First-principles data

SnBiSe2 [P2_1/m, no. 11]
functional: DFT (LDA)
density of states within about 0.2 eV of the Fermi energy: 0.307 states/eV per atom

NbCu2Co [P4/mmm, no. 123]
functional: SCAN+rVV10
enthalpy of formation: 0.20 eV atom⁻¹

C15 NbCo2 [Fd-3m, no. 227]
functional: PET-OMat-S (machine-learned potential)
average volume per atom: 12.6 A^3/atom
lab value: volume 12.95 Å³/atom (diffraction)

beta1-Cu3Al, +1% uniaxial strain parallel to [111]
functional: DFT (LDA)
average volume per atom: 11.7 A^3/atom

In2Al4P5Sb [P3m1, no. 156], (10-10) plane strained biaxially by +1.5%
functional: hybrid DFT (HSE06)
calculated E_gap: 0.79 eV

Ru2Cu3PtAl6 [P4/mmm, no. 123]
functional: DFT (r2SCAN)
enthalpy of formation: -0.59 eV atom⁻¹

bcc V, uniaxial strain ∥ [111]: +2.25%, transverse dimensions constant
functional: HISS
density of states within about 0.2 eV of the Fermi energy: 1.294 states/eV per atom
average v_F: 5.175 10⁵ m/s
strain energy E_s: 2.169 meV per atom
σ (uniaxial, tension positive): 2.744 GPa

C6H3Br3 [C2/c, no. 15]
functional: HSE06+D3
average distance from the Br site to its first coordination shell: 1.876 angstrom

Ti3Pt4Bi4 [I-42m]
functional: DFT (r2SCAN)
electron effective mass: 0.41 m₀

KCN [Cc, no. 9], at p = 1.5 GPa
functional: DD-PBE0
strong optical absorption onset E_onset at 10 μm⁻¹: 10.38 eV
R(589 nm): 3.304 %
n(589 nm): 1.444
optical constant k at λ = 589 nm: 0.000
n(193 nm): 1.518
optical constant k at λ = 193 nm: 0.000
lab value: KCN (Fm-3m) at ambient pressure: refractive index 1.41 (single crystal, at 589 nm, 298 K)

Ba2Al2O5 [P4/mmm, no. 123]
functional: vdW-DF2
average volume per atom: 14.3 A^3/atom

Fe6Si [R-3m, no. 166]
functional: MACE-MPA-0 (machine-learned potential)
Voigt–Reuss–Hill shear modulus: 84.50 GPa
aggregate Young's modulus Y (VRH): 219.9 GPa
c11: 325.8 GPa
c12: 132.9 GPa
c13: 100.1 GPa
c33: 340.8 GPa

BaSrY2O5 [P-1, no. 2], (001) plane strained biaxially by -0.75%
functional: DFT (r2SCAN)
calculated smallest direct gap: 3.651 eV

In5CuSe6S2 [R3m]
functional: PET-MAD-S 1.6 (machine-learned potential)
c44: 21.61 GPa
VRH Poisson's ratio: 0.334
polycrystalline longitudinal elastic wave velocity v_l: 4.069 km/s
transverse wave speed c_T in a polycrystalline solid: 2.031 km/s
elastic-constant Debye temperature T_D: 233.4 K

Rb3RhO4 [I4/mmm, no. 139], -3% uniaxial strain parallel to [100]
functional: PET-OMat-S (machine-learned potential)
average volume per atom: 20.7 A^3/atom

BeHgZn3Se5 [C2, no. 5], 20% unlike-species pairs, Imm2 ordering
functional: hybrid DFT (HSE06)
average volume per atom: 22.9 A^3/atom

hcp Hf
functional: PET-OMat-S (machine-learned potential)
remark: without LO-TO splitting
highest Γ-point phonon frequency: 97 cm-1

WV2S2Se4 [P3m1, no. 156], [11-20], [1-100] shear strain component = +4.5%
functional: r²SCAN+D3(BJ)
maximum atom-resolved spin moment: 1.091 μ_B
strain energy E_s: 7.727 meV per atom
σ_shear: 2.741 GPa

Sc2Hf2Pd9Pt3 [Cm, no. 8]
functional: r²SCAN-L
remark: doubtful: it includes the strain energy of another functional's geometry
E − E(I4/mmm ordering): 1.621 meV per atom

CaNiN [P4/mmm, no. 123]
functional: revTPSS
density of states within about 0.2 eV of the Fermi energy: 0.496 states/eV per atom
average v_F: 4.589 10⁵ m/s

YCrO3 [Pnma, no. 62], +0.8% uniaxial strain parallel to [100]
functional: hybrid DFT (HSE06)
remark: not the ground state
maximum atom-resolved spin moment: 2.841 μ_B
lab value: unstrained YCrO3 (Pnma): ordered moment 2.96 μB (for Cr, 4.2 K)

TiTaAl6 [C2/m, no. 12]
functional: PET-OMat-S (machine-learned potential)
enthalpy of formation: -0.36 eV atom⁻¹

rhombohedral ZnIn2S4 [R3m, no. 160]
functional: DFT (LDA)
average volume per atom: 22.1 A^3/atom
lab value: volume 22.65 Å³/atom (diffraction)

TiMoCo5Pt [Pmm2]
functional: DFT-PBEsol
lowest optical phonon frequency at Γ (imaginary shown as negative): 130.6 cm-1